formula  symmetry  case  theory  thermodynamic driving force for aqueous decomposition at pH 7 and a potential of 1.23 V [eV per atom]  mole fraction of constituent elements other than O and H leached or evolved as gas at 1.23 V, pH 7 [%]  Pilling–Bedworth ratio for the O-containing solids formed at pH 7 and 1.23 V
Ba3La4O9  Cc, no. 9  pH: 7  a Pourbaix diagram (r2SCAN, with tabulated energies of ions and oxides)  0.74  100  0.0
Ba3SiO5  I4/mcm  pH: 7  a Pourbaix diagram (r2SCAN, with tabulated energies of ions and oxides)  0.50  100  0.0
As2SrZn2  P-3m1, no. 164  pH: 7  a Pourbaix diagram (r2SCAN, with tabulated energies of ions and oxides)  4.23  33  1.9
cubic titanium trialuminide  -  pH: 7  a Pourbaix diagram (r2SCAN, with tabulated energies of ions and oxides)  8.08  0.00  2.8
wolframite indium niobate  -  pH: 7  a Pourbaix diagram (r2SCAN, with tabulated energies of ions and oxides)  0.00  0.00  0.0
GaZn  Cmcm, no. 63  pH: 7  a Pourbaix diagram (r2SCAN, with tabulated energies of ions and oxides)  4.44  25  1.1
As7Au8O32P  C2, no. 5  pH: 7  a Pourbaix diagram (r2SCAN, with tabulated energies of ions and oxides)  0.22  50  0.0
Ba16Hf3O48SiTi12  I4mm, no. 107  pH: 7  a Pourbaix diagram (r2SCAN, with tabulated energies of ions and oxides)  0.21  50  0.5
TeZr3  I-4, no. 82  pH: 7  a Pourbaix diagram (r2SCAN, with tabulated energies of ions and oxides)  8.45  25  1.2
AlOZr3  Cmcm, no. 63  pH: 7  a Pourbaix diagram (r2SCAN, with tabulated energies of ions and oxides)  6.73  0.00  1.8
Mo12O48PbZn11  C2, no. 5  pH: 7  a Pourbaix diagram (r2SCAN, with tabulated energies of ions and oxides)  0.07  92  0.1
KLuSe3Zn  Cmcm, no. 63  pH: 7  a Pourbaix diagram (r2SCAN, with tabulated energies of ions and oxides)  2.97  100  0.0
CeTc4P2  Cmmm  pH: 7  a Pourbaix diagram (r2SCAN, with tabulated energies of ions and oxides)  6.74  86  0.4
O32Pb16SiTi7  Cm, no. 8  pH: 7  a Pourbaix diagram (r2SCAN, with tabulated energies of ions and oxides)  0.15  4  0.9
rock salt hafnium carbide  Fm-3m, no. 225  pH: 7  a Pourbaix diagram (r2SCAN, with tabulated energies of ions and oxides)  6.74  50  1.4
calciotantite (CaO11Ta4)  -  pH: 7  a Pourbaix diagram (r2SCAN, with tabulated energies of ions and oxides)  0.00  0.00  0.0
BaO3Zn2  Immm, no. 71  pH: 7  a Pourbaix diagram (r2SCAN, with tabulated energies of ions and oxides)  0.44  100  0.0
Sr2GeO4  Pna21  pH: 7  a Pourbaix diagram (r2SCAN, with tabulated energies of ions and oxides)  0.31  100  0.0
Ag2BaO2  I41/amd, no. 141  pH: 7  a Pourbaix diagram (r2SCAN, with tabulated energies of ions and oxides)  0.52  100  0.0
orthorhombic MgSiN2  Pna21  pH: 7  a Pourbaix diagram (r2SCAN, with tabulated energies of ions and oxides)  3.07  100  0.0
Ba2MgMoO6  Fm-3m, no. 225  pH: 7  a Pourbaix diagram (r2SCAN, with tabulated energies of ions and oxides)  0.24  100  0.0
Ta11V4  P42/mnm, no. 136  pH: 7  a Pourbaix diagram (r2SCAN, with tabulated energies of ions and oxides)  9.34  0.00  3.0
orthorhombic lutetium tungstate  -  pH: 7  a Pourbaix diagram (r2SCAN, with tabulated energies of ions and oxides)  0.04  100  0.0
AsGaSZn  R3m, no. 160  pH: 7  a Pourbaix diagram (r2SCAN, with tabulated energies of ions and oxides)  4.38  42  1.0